First-principles data

AlO(OH) in Pmn21 / DFT-LDA / orientation-averaged shear modulus G: 162 GPa / Young's modulus (isotropic average): 381 GPa / isotropic Poisson ratio ν: 0.178 / c11: 438 GPa / c12: 87.0 GPa / c13: 96.6 GPa; vs lab value: shear modulus = 145.2 GPa (single crystal, Brillouin scattering)
Dy4GaSbS9 in No. 41 / GGA-PBE (remark: 4f levels left out) / calculated energy band gap: 2.21 eV; vs lab value: band gap = 2.58 eV (orthorhombic)
BaMn2Sb2 in No. 139 / r2SCAN+D4 / spin magnetic moment μS on the manganese atom: 4.13 Bohr magnetons; vs lab value: ordered moment = 3.83 μB (tetragonal ThCr2Si2-type, single crystal, for Mn, 6 K, single-crystal neutron diffraction)
pyrite-type osmium diselenide / r2SCAN-L / a: 6.015 Å; vs lab value: a = 5.946 Å (diffraction)
ThMn12-type titanium beryllide / PET-OMAD, Reuss's bound at 300 K, on a structure that the potential relaxed and DFT didn't / compression modulus: 115 GPa; vs lab value: bulk modulus = 117 GPa
monoclinic Cu2GeS3 in Cc / vdW-DF2 / orientation-averaged shear modulus G: 26.9 GPa / Young's modulus (isotropic average): 69.4 GPa / isotropic Poisson ratio ν: 0.290 / c11: 101 GPa / c12: 35.5 GPa / c13: 29.8 GPa
cadmium chromium selenide spinel / B3LYP / a: 10.974 Å; vs lab value: a = 10.721 Å (spinel)
CuFeS2 in I-42d / B3LYP / volume per atom: 19.4 Å3/atom; vs lab value: volume = 18.22 Å³/atom (diffraction)
GdPt2 in Fd-3m / BEEF-vdW / spin magnetic moment μS on the gadolinium atom: 6.93 Bohr magnetons
Ta4AlC3 MAX phase / SCAN / volume per atom: 12.5 Å3/atom; vs lab value: volume = 12.64 Å³/atom (293 K, diffraction)
Ni3Sn4 in No. 12 / r2SCAN+rVV10, corrected for spin-orbit coupling / formation enthalpy: -0.21 eV atom⁻¹; vs lab value: formation enthalpy = -168 kJ/mol, or -0.249 eV per atom
FeV2O4 in No. 227 / vdW-DF-cx / net magnetization: 0.00 μB per atom; vs lab value: saturation moment per atom = 0.151 μB (spinel)